DFT results

- TiCl4 in P2/c: PBE+D3(BJ) density 2.561 g/cm³, average nearest-neighbor distance 2.258 Å, lattice parameter a 6.091 Å, lattice parameter b 7.184 Å, lattice parameter c 5.910 Å, lattice angle β of the conventional cell 108.0 deg [measured: TiCl4 (monoclinic, P21/c): density 2.11 g/cm³ (X-ray diffraction)]
- SrCoO3 (strontium cobalt oxide) in Pm-3m, #221, lattice parameters set to SrSnO3 values: PBE net magnetization 0.67 μB per atom [measured: unstrained SrCoO3 (cubic perovskite, Pm-3m): saturation moment per atom 0.5 μB]
- CsInI4 (cesium indium iodide) in Cmmm, #65: PBEsol mean atomic volume 49.8 Å^3/atom [measured: CsInI4 (P21/c): volume 47.41 Å³/atom (diffraction)]
- NbO2 (niobium oxide) in I41/amd, #141, under biaxial strain of -0.5% in the (110) plane: r2SCAN lattice parameter a 4.012 Å, lattice parameter c 8.756 Å, density 5.887 g/cm³, average nearest-neighbor distance 2.006 Å, minimum first-shell distance around Nb 2.006 Å, longest center-to-vertex distance in the Nb coordination polyhedron 2.145 Å [measured: unstrained NbO2 (tetragonal, I41/a): density 5.9 g/cm³ (theoretical density)]
- cubic perovskite CsHgCl3, -0.75% uniaxial deformation along [110]: MACE-MPA-0 (machine-learned potential) (remark: without LO-TO splitting) maximum zone-center phonon frequency (no LO-TO splitting) 191 cm^-1
- Cu4TiS4 (copper titanium sulfide) in I-42m, #121, under biaxial strain of -4.5% in the (001) plane, other dimensions fixed: PBEsol average nearest-neighbor distance 2.212 Å, minimum first-shell distance around Ti 2.253 Å, longest center-to-vertex distance in the Ti coordination polyhedron 2.253 Å
- Sb2S3 in C2/m, #12: LDA (remark: doubtful: it relaxed to a cell whose proportions differ from the given one's by over 8%) mean atomic volume 22.9 Å^3/atom [measured: Sb2S3 (Pnma): volume 24.37 Å³/atom (diffraction)]
- InGa2NAs2 in P3m1: PBEsol density 5.682 g/cm³, average nearest-neighbor distance 2.256 Å, lattice parameter a 3.825 Å, lattice parameter c 9.643 Å, average distance from the N site to its 4 nearest neighbors 2.178 Å